First-principles data

With r²SCAN, we obtain for TaP (P-6m2) a density of states within about 0.2 eV of the Fermi level of 0.155 states/eV per atom.

With BLYP, we obtain for rhombohedral AuAlC2O6 (R-3) a volume of 11 Å³ per atom.

With PBE, we obtain for KNbO3 (Amm2) (started as Pm) a volume of 13 Å³ per atom. Measurements on it find a volume of 12.94 Å³/atom (diffraction).

With MS2, we obtain for AuCuSb2 (P-3m1) a density of states within about 0.2 eV of the Fermi level of 0.434 states/eV per atom and a mean Fermi velocity of 8.043 10⁵ m/s.

Calculations on B1 LaS with LDA yield a density of states within about 0.2 eV of the Fermi level of 0.466 states/eV per atom, a mean Fermi velocity of 8.604 10⁵ m/s, a shear modulus (Hill average) of 40.63 GPa, a Young's modulus (Hill average) of 106.9 GPa, an elastic constant C11 of 235.9 GPa and an elastic constant C12 of 27.46 GPa.

With r²SCAN, we obtain for trigonal GaAlInP3 (gallium aluminum indium phosphide) (P3m1) (P3m1 ordering, 33% unlike pairs) a volume of 22 Å³ per atom.

With r²SCAN, we obtain for D022 VAl3 (I4/mmm) a lowest optical phonon at the zone centre (negative if imaginary) of 228.8 cm⁻¹.

With LDA, we obtain for a two-dimensional crystal of As (+2% in-plane uniaxial strain perpendicular to the shortest lattice vector) (remark: doubtful: the gap is so narrow that the bands may be inverted) an electron effective mass of 0.39 electron masses.

With PBEsol, we obtain for orthorhombic SnMoO5 (tin molybdenum oxide) (Amm2) (external pressure of 15 GPa) a lattice constant a of 3.725 Å, a lattice constant b of 3.701 Å, a lattice constant c of 13.09 Å, a density of 5.421 g/cm³, a mean distance to the nearest neighbour of 1.857 Å and a shortest distance from Sn to its first shell of neighbours of 1.903 Å.

With PET-OMat-S (machine-learned potential), we obtain for tetragonal Hf2SiMoN4 (P4mm) (remark: without LO-TO splitting) a highest zone-center phonon of 720 cm⁻¹.

With rSCAN, we obtain for orthorhombic GeS (Pnma) (+2% biaxial strain in the (100) plane) a hole mass (harmonic mean over directions) of 0.495 m_e. In the lab, unstrained GeS (orthorhombic layered, Pnma) shows a hole mass of 1.59 m_e (along b, 77 K, ARPES).

Calculations on rhombohedral PbFe2TiO6 (lead iron titanium oxide) (R3) with PBE yield a density of 6.560 g/cm³, a mean distance to the nearest neighbour of 1.997 Å, a lattice constant a of 5.331 Å, a lattice constant c of 14.28 Å and a mean distance from the Ti site to its 6 nearest neighbours of 2.005 Å.

With r²SCAN, we obtain for monoclinic ordered Ge0.5Si0.5O2 (P2_1) (remark: doubtful: it includes the strain energy of another functional's geometry) a formation energy of -2.4 eV per atom.

With optB88-vdW, we obtain for hexagonal Mg2SbTe2 (P6_3/mmc) a calculated band gap of 0.0 eV.

Calculations on fcc Ca (Fm-3m) with PET-OMat-S (machine-learned potential) yield a volume of 42 Å³ per atom. Experimentally, it has a volume of 43.34 Å³/atom (diffraction).

Calculations on tetragonal ordered InAs0.5Sb0.5 (P-4m2) with LDA yield a formation energy of -0.1 eV per atom.

Calculations on monoclinic intermetallic NbW2Mo (P2/m) with SevenNet-0 (machine-learned potential) (remark: without LO-TO splitting) yield a highest zone-center phonon of 209 cm⁻¹.

Calculations on trigonal TiSnSi2O8 (P3) with RPBE (remark: doubtful: it includes the strain energy of another functional's geometry) yield a formation energy of -2.3 eV per atom.

With rev-vdW-DF2, we obtain for rhombohedral GeSb2S2Te2 (R3m) a lattice constant a of 4.072 Å, a lattice constant c of 38.41 Å, a density of 5.738 g/cm³ and a mean distance to the nearest neighbour of 2.818 Å.

Calculations on SrCdSi3 (I4mm) with PBE yield a formation energy of -0.1 eV per atom.

Calculations on YSc2In3N6 (C2/m) (+1.6% uniaxial strain along [010]) with PBEsol yield a lattice constant a of 10.32 Å, a lattice constant b of 4.707 Å, a lattice constant c of 6.523 Å, a density of 6.718 g/cm³, a mean distance to the nearest neighbour of 2.254 Å and a shortest distance from Y to its first shell of neighbours of 2.353 Å.

With LDA, we obtain for trigonal AlB3N2As2 (P3m1) a volume of 12 Å³ per atom.

With PBE+D3(BJ), we obtain for trigonal ZrTi2S4Se2 (P3m1) (lattice fixed to that of ZrSn2S4Se2) (remark: doubtful: the gap is so narrow that the bands may be crossed or inverted) a calculated band gap of 0.1 eV.

Calculations on Si5Ge3 (P-43m) (at 1.5 GPa) with PBE+D2 (remark: without LO-TO splitting) yield a highest zone-center phonon of 489 cm⁻¹.